First-principles data

With r2SCAN+rVV10, we obtain for AgAuCF6 [P21] an average volume per atom of 13.8 Å3/atom. Calculations on Ca2Ba3O5 [Cm] with r2SCAN yield an average volume per atom of 18.3 Å3/atom. Calculations on NaMn6O12P [I4_1/acd] with HSE06 yield an average volume per atom of 10.4 Å3/atom. With r2SCAN, we obtain for In2Ag5La [Cm] an average volume per atom of 21.3 Å3/atom. With r2SCAN+rVV10, we obtain for CsNdHgPo3 [Cmcm] an average volume per atom of 39.8 Å3/atom. With r2SCANh, we obtain for Y3CaH6 [R-3m] an average volume per atom of 14.3 Å3/atom. With r2SCAN, we obtain for TaSn [P4/m] an average volume per atom of 20.0 Å3/atom. Calculations on RhVOF4 [P21/c] with r2SCAN+U yield an average volume per atom of 11.9 Å3/atom. With r2SCAN, we obtain for Hf4NiB [P4/mcc] an average volume per atom of 16.8 Å3/atom. Calculations on CrIn2O3 [P2_1/c] with r2SCAN+U yield an average volume per atom of 15.1 Å3/atom. Calculations on RuZrF8 [Cccm] with r2SCAN+rVV10 yield an average volume per atom of 13.9 Å3/atom. Calculations on HgGeSb2 [Cmmm] with r2SCAN+rVV10 yield an average volume per atom of 32.9 Å3/atom. Calculations on Sn12Fe4YSr3 [Pm-3n] with r2SCAN yield an average volume per atom of 23.9 Å3/atom. Calculations on IrNi2Fe2 [C2/m] with r2SCAN yield an average volume per atom of 12.0 Å3/atom. In experiments on BaSb2O6 (P-31m), the volume is 15.59 Å³/atom (294 K, diffraction). Calculations on barium antimonate (BaSb2O6) [P-31m] with r2SCAN yield an average volume per atom of 15.8 Å3/atom. With r2SCAN, we obtain for Sr3YScAs4 [P4/nmm] an average volume per atom of 28.0 Å3/atom. Calculations on Al2SeO6 [P2_12_12] with HSE06 yield an average volume per atom of 8.8 Å3/atom. Calculations on ZnB4Sb3 [P1] with r2SCAN+rVV10 yield an average volume per atom of 17.0 Å3/atom. With r2SCAN+rVV10, we obtain for Ga6CdGeAs8 [Imm2] an average volume per atom of 23.2 Å3/atom. With r2SCAN, we obtain for MnLi3C [P4/nmm] an average volume per atom of 12.6 Å3/atom. With r2SCAN, we obtain for CuPd5V3 [Imm2] an average volume per atom of 14.1 Å3/atom. With r2SCAN+U, we obtain for WNiSiO6 [I4_1/amd] an average volume per atom of 10.9 Å3/atom. With r2SCAN, we obtain for Ga2MoB [Cmcm] an average volume per atom of 14.7 Å3/atom. Calculations on ZrCo2Si Heusler alloy with r2SCAN yield an average volume per atom of 13.2 Å3/atom. With r2SCAN, we obtain for Ti2SrH6 [P-1] an average volume per atom of 10.7 Å3/atom. Calculations on Mg2ScSi2 [P2_1/c] with r2SCAN yield an average volume per atom of 19.6 Å3/atom. Calculations on AgAsSe3 [Pbca] with r2SCAN+rVV10 yield an average volume per atom of 25.4 Å3/atom. Calculations on Nb2LiO4 [Pnnm] with r2SCAN yield an average volume per atom of 11.2 Å3/atom. With r2SCAN+rVV10, we obtain for Cu3Nb2N3S [Pc] an average volume per atom of 12.3 Å3/atom. With r2SCAN, we obtain for cation-ordered orthorhombic zinc titanium nitride an average volume per atom of 12.0 Å3/atom. With r2SCAN+U, we obtain for GaY3O6 [R-3] (spin-restricted) an average volume per atom of 13.4 Å3/atom. Calculations on BePd2IrMn2 [Pm] with r2SCAN yield an average volume per atom of 13.4 Å3/atom.